Calculated properties

Ga6N3P2As (space group P3m1), (0001) biaxial strain, ε = +2.4% by DFT (PBEsol) => D(E) averaged from about 0.4 eV below to about 0.4 eV above EF 0.074 states/eV per atom, strain energy per atom 11.30 meV/atom, mean in-plane stress (negative in compression) 4.686 GPa
AgScF4 (space group R-3m), fixed NaScF4 cell by rSCAN => electron band mass 0.59 m_e
GaAlB2N4 (space group P3m1), +0.75% biaxial strain in the (0001) plane by DFT (PBEsol) => directionally averaged hole effective mass (harmonic mean) 1.109 m_e, strain energy per atom 1.546 meV/atom, mean in-plane stress (negative in compression) 4.165 GPa
CsLaCl4 (space group R-3m), fixed CsLuCl4 cell by SevenNet-l3i5 (machine-learned potential) => Voigt–Reuss–Hill shear modulus 11.16 GPa, Young's modulus (Voigt–Reuss–Hill average) 30.22 GPa, elastic stiffness c11 50.52 GPa, elastic stiffness c12 33.26 GPa, elastic stiffness c13 25.32 GPa, elastic stiffness c33 44.94 GPa
RuSi2 (space group Fm-3m) by DFT (PBE) (remark: without LO-TO splitting) => ω_max(Γ) 246 cm⁻¹
In2GaAlO6 (space group Cm), +2.4% [100] uniaxial strain by DFT (PBE) => calculated VBM–CBM gap 1.29 eV
HfSnGe2O8 (space group Cmmm) by DFT (PBEsol) => directionally averaged hole effective mass (harmonic mean) 1.506 m_e, Voigt–Reuss–Hill shear modulus 110.1 GPa, Young's modulus (Voigt–Reuss–Hill average) 283.0 GPa, VRH Poisson's ratio 0.285, polycrystalline longitudinal sound velocity 7.102 km/s
VCoGe (space group P63/mmc) by MACE-MPA-0 (machine-learned potential) => lowest zone-centre optic mode frequency (negative when imaginary) 52.36 cm⁻¹
Mn2SeTe (space group P-6m2), (11-20) biaxial strain, ε = +1% by DFT (PBE) => lattice parameter a 3.942 Å, lattice parameter c 6.402 Å, density 6.157 g/cm^3, mean nearest-neighbor separation 2.734 Å, minimum first-shell coordination distance d_min of Te 2.836 Å, longest Te bond length in the first coordination shell 2.850 Å
Ga3P2As (space group Cm), Cm ordered phase by GFN1-xTB (tight binding) => ΔE relative to the Imm2 configuration 2.164 meV/atom
dilead molybdate (space group C2/m), +3% [100] uniaxial strain by MS2 => calculated VBM–CBM gap 2.74 eV; vs experiment: unstrained Pb2MoO5 (C2/m): band gap 4.25 eV (single crystal, optical absorption edge)
InAlPSb (space group Pmm2) by DFT (PBEsol) => D(E) averaged from about 0.2 eV below to about 0.2 eV above EF 0.366 states/eV per atom, average Fermi velocity 9.437 10⁵ m/s